Simulation summary

Q: What does PBEsol give for RuRh3Al4 (P4/mmm)?
A: The bulk modulus K is 214 GPa.

Q: What does MACE-MPA-0 (machine-learned potential) give for rhombohedral ordered Zn0.2Cd0.8S0.4Te0.6 (R3m)?
A: The bulk modulus K is 41 GPa.

Q: What does GFN1-xTB (tight binding) give for Al3P2As (Imm2)?
A: The bulk modulus K is 69 GPa.

Q: What does HSE06+D3(BJ) give for monoclinic Bi2MgF8 (C2/m)?
A: The bulk modulus K is 71 GPa.

Q: What does PBEsol give for tetragonal La2SeO (P4/mmm)?
A: The bulk modulus K is 93 GPa.

Q: What does PET-OMat-S+D3(BJ) (machine-learned potential) give for monoclinic ordered CaAuAs0.5P0.5 (C2/m)?
A: The bulk modulus K is 74 GPa.

Q: What does PBEsol give for tetragonal ordered RbCaAs0.5Sb0.5 (P4mm)?
A: The bulk modulus K is 20 GPa.

Q: What does PBEsol give for tetragonal Au3AsSe4 (I-42m)?
A: The bulk modulus K is 70 GPa.

Q: What does SevenNet-0 (machine-learned potential) give for trigonal Pd2ZrLaSb2 (P-3m1)?
A: The bulk modulus K is 94 GPa.

Q: What does PBEsol give for trigonal Al2PbSi2O8 (P-3)?
A: The bulk modulus K is 99 GPa.
When Al2PbSi2O8 (monoclinic feldspar, C2/c) is measured, the bulk modulus is 76.4 GPa (single crystal, 300 K, single-crystal XRD in diamond-anvil cell).

Q: What does PBEsol give for ZrNbMoRu (F-43m)?
A: The bulk modulus K is 213 GPa.

Task: estimate the PBEsol result for TaVAsP (Imm2).
Answer: bulk modulus K 190 GPa

Q: What does r2SCAN give for triclinic ordered AgTe0.25S1.75 (P1)?
A: The bulk modulus K is 31 GPa.

Task: estimate the PBEsol result for hexagonal TiBC (P63/mmc).
Answer: bulk modulus K 280 GPa

Task: estimate the PBEsol result for LaZnGa3 (I4mm).
Answer: bulk modulus K 79 GPa

Task: estimate the rVV10 result for trigonal MoV3S5Se3 (P3m1).
Answer: bulk modulus K 50 GPa